Calculated properties

HSE06 predicts that CaGe₂O₅ (P1̄) ((001) in-plane biaxial strain of -0.75%) has a calculated bandgap energy of 4.72 eV.
PBEsol predicts that hcp Cu (P63/mmc) has a volume per atom of 11.4 Å3/atom. As measured, Cu (Fm-3m) has a volume of 11.83 Å³/atom (diffraction).
HSE06+D3 predicts that GaSF (Amm2) (remark: doubtful: two programs disagree under rev-vdW-DF2) has a volume per atom of 20.5 Å3/atom.
PBEsol predicts that SnMn₂YSi (I4mm) has a volume per atom of 17.4 Å3/atom.
SCAN predicts that ZnSnSSe (P6₃mc) has an electron band mass of 0.84 m0.
rSCAN predicts that Sr3HfMn2O9 (P-3m1) (remark: doubtful: it includes the strain energy of another functional's geometry) has a heat of formation of -3.00 eV/atom.
PBE predicts that Sn₂AgNi₂ (I4₁/amd) has a volume per atom of 18.6 Å3/atom.
vdW-DF-cx predicts that Ag₃Ba₂Se₂S₂ (I4/mmm) has a volume per atom of 24.5 Å3/atom.